DFT results

Calculations on CoIn6 (P4/mmm) (+1% uniaxial strain along [100]) with r2SCAN yield a density of states within about 0.2 eV of the Fermi energy of 0.603 states/eV per atom, a ΔE vs. the undeformed cell of 0.596 meV/atom and a σ (uniaxial, tension positive) of 0.722 GPa.

Calculations on C15 ZrFe₂ (Fd3̄m) with PBEsol yield a density of states within about 0.2 eV of the Fermi energy of 0.892 states/eV per atom, a spin polarisation near the Fermi level of -19.23 % and a largest on-site spin moment of 1.710 μB. Experimentally, it has an ordered moment of 2.11 μB (single crystal, for Fe, 4.2 K, polarized and unpolarized neutron diffraction).